Calculated properties

Q: What does PBEsol give for RbLiCdO2 (C2/m) (under biaxial strain of +3% in the (001) plane, other dimensions fixed) (remark: doubtful)?
A: The low-frequency dielectric constant is 11.

Task: estimate the PBEsol result for MgAlGaSnAs4 (I-4) (remark: doubtful).
Answer: low-frequency dielectric constant 14

Q: What does SCAN+rVV10 give for GeSi2 (P-3m1) ((0001) in-plane biaxial strain of -3%)?
A: The mean atomic volume is 20 A^3/atom.

Q: What does r²SCAN give for V2TaWGe8 (P-1)?
A: The density of states within about 0.4 eV of the Fermi energy is 0.340 states/eV per atom, the maximum phonon frequency at Γ (simulation cell) is 266.5 cm⁻¹ and the VTaGe4–VWGe4 mixing energy (C2/m endmembers as reference) is -1.115 meV/atom.

Q: What does LAK give for Sr2PbO4 (Cmce) (remark: doubtful)?
A: The harmonic mean of the directional hole effective masses is 0.784 m_e.

Task: estimate the HSE12s result for ordered In0.75Al0.25As (R3m).
Answer: theoretical electronic band gap 0.9 eV

Task: estimate the PBEsol result for Hf3ScP4 (P3m1) (remark: without LO-TO splitting).
Answer: top zone-centre optical mode 380 cm⁻¹

Task: estimate the AM05 result for TiCuZn (P4mm).
Answer: density of states within about 0.2 eV of the Fermi energy 0.952 states/eV per atom

Q: What does RPA@r2SCAN give for CaS2 (C2/c)?
A: The heat of formation is -1.6 eV per atom.

Q: What does PBEsol give for delafossite ScCuO2 (R-3m) (uniaxial [1-100] strain of -2.4%)?
A: The mean atomic volume is 12 A^3/atom.
Measurements on unstrained ScCuO2 (R-3m) find a volume of 12.75 Å³/atom (diffraction).

Q: What does r²SCAN give for KNaCa2F2Br4 (Amm2)?
A: The lowest zone-center optical phonon frequency (negative if imaginary) is 35.57 cm⁻¹, the mean high-frequency relative permittivity is 2.586 and the n∞ (orientational average) is 1.608.

Task: estimate the r²SCAN result for Rb2HSeI (P2_1/m).
Answer: density ρ 3.313 g/cm^3, mean distance to the closest neighbouring atom 2.573 Å, a-axis lattice constant 7.284 Å, lattice parameter b 5.330 Å, lattice constant c 9.838 Å and lattice parameter β (conventional cell) 97.39 °